When a Cd-on-Ag substitution in Pd5AgSi (P4/mmm) (substitution level 1/4) is calculated with HSE, the ΔE_sub is -1.2 eV.
When a neutral F vacancy defect in Rb2TcF6 (P-3m1) (supercell of 27 atoms) is calculated with r²SCAN, the average displacement of first-nearest-neighbor atoms away from the defect site is -0.039 Å and the maximum displacement of a host atom from its unrelaxed position is 0.322 Å.
We ran vdW-DF on a neutral O vacancy defect in palladinite (PdO) (supercell of 32 atoms) and found that its calculated energy separation between the highest filled and lowest empty states is 0.000 eV.
When Ca4Co3NiO4 (Fmmm) is calculated with HSE (remark: doubtful: it includes the strain energy of another functional's geometry), the E_form is -1.4 eV atom⁻¹.
When an ordered Mg0.6Hg0.4Se(100) slab (I-4m2) (8.5 Å thin film) is calculated with HSE, the calculated band-gap energy is 2.0 eV.
When a neutral Cd vacancy in CsLaCdTe3 (Cmcm) (36-atom cell, from the pure elements) is calculated with HSE, the ΔE_f is 2.4 eV.
We ran GGA-PBEsol on a Cl-on-O substitution (3-fold site) in Sr2Ta2O7 (C2/m) (substitution level 1/21) and found that its calculated max. energy gap near E_F is 2.975 eV and its calculated energy separation between the highest filled and lowest empty states is 0.914 eV. In experiments on undoped Sr2Ta2O7 (Cmcm), the band gap is 4.6 eV.
When NiCuAl2 (Fm-3m) is calculated with GGA-PBEsol, the bulk modulus is 155 GPa.
We ran HSEsol on a Mg2Rh3In(010) slab (Cmmm) (13.2 Å thin film) and found that its mean density of states in a window of roughly ±0.2 eV centred on E_F is 0.386 states/eV per atom.
We ran r²SCAN on an Au5Ag2Cu(100) slab (I4/mmm) (10.0 Å thin film) (remark: doubtful) and found that its mean density of states in a window of roughly ±0.2 eV centred on E_F is 0.278 states/eV per atom.
We ran HSE on ZrCuAl2 (C2/m) and found that its mean density of states in a window of roughly ±0.4 eV centred on E_F is 0.232 states/eV per atom.
We ran vdW-DF3-opt2 on a CaGeO3(11-20) slab (R-3) (7.7 Å thin film) (remark: doubtful: it includes the strain energy of another functional's geometry) and found that its surface formation energy is 1.0 J m-2.